Calculated properties

MnCaSi₂O₆ in R-3 / HSE06 / calculated energy band gap: 3.5 eV
SnZr₃O₈ in Immm / HSE06 / calculated energy band gap: 4.3 eV
Fe₂Mn₄GeSi in P-4m2, at 8 gigapascals / AM05 (remark: doubtful) / calculated energy band gap: 0.0 eV
Mg₅S₃Se₂ in I-4m2 / WC / calculated energy band gap: 2.8 eV
Nb2Zn in I4/mmm / HSE06 / calculated energy band gap: 0.0 eV
Al₃In₂RhY₃ in P-62m / PBEsol+DMFT / calculated energy band gap: 0.0 eV
Ga₂CoSe₄ in I-42m, biaxial ε∥ = -0.75%, (001) plane / r2SCAN / calculated energy band gap: 1.3 eV
In2Al3N5 in R3m / HSE06 / calculated energy band gap: 2.1 eV
trirutile-type Ta₂MgO₆, biaxial ε∥ = -3%, (001) plane / TASK / calculated energy band gap: 4.2 eV; vs observed: Ta2MgO6 (P42/mnm): optical gap = 4.28 eV (at an unstated temperature, from the absorption edge in transmission, on a single crystal)
Pd₃Pt in P-6m2 / HISS / calculated energy band gap: 0.0 eV
Ra2AuInO4 in P4/mmm, +0.75% biaxial strain in the (110) plane / HSE06 / calculated energy band gap: 2.7 eV
SnBa₂O₄ in P2₁/m, at 4 gigapascals / r2SCAN / calculated energy band gap: 3.6 eV
TiZrSe₄ in P2/m, biaxially strained by +3% in the (100) plane, cell otherwise fixed / HSE06+D3(BJ) (remark: doubtful) / calculated energy band gap: 0.4 eV
InRh₂Zn in Fm-3m, with the lattice vectors of LiRh₂In / HISS / calculated energy band gap: 0.0 eV
Au₂Cs₄PAs in Amm2 / HSE06 / calculated energy band gap: 1.4 eV
SnLi₂GeSe₃S in Cm, biaxially strained by +1.6% in the (100) plane, cell otherwise fixed / PBE0 / calculated energy band gap: 2.9 eV
AlGa₃Sb₄ in P-43m / r2SCANh / calculated energy band gap: 1.1 eV
AlNaCs₂F₆ in Fm-3m / r2SCAN+D3(BJ) / calculated energy band gap: 8.1 eV
SnGeIn₂S₅ in R3m / rVV10 / calculated energy band gap: 0.0 eV
AlIrTaLi in F-43m, biaxial ε∥ = +3%, (001) plane / HSE06 / calculated energy band gap: 0.9 eV
CaOCl in C2/m / r2SCAN+D4 / calculated energy band gap: 3.5 eV
IrTi in Cmmm, biaxial ε∥ = -0.75%, (001) plane / vdW-DF-C09 / calculated energy band gap: 0.0 eV; vs observed: unstrained IrTi (phase not stated): band gap = 0 eV (a metal, no gap)
LuLaPS in R3m / HSE06 / calculated energy band gap: 0.0 eV
YLaS₂ in R-3m / HSE06 / calculated energy band gap: 0.0 eV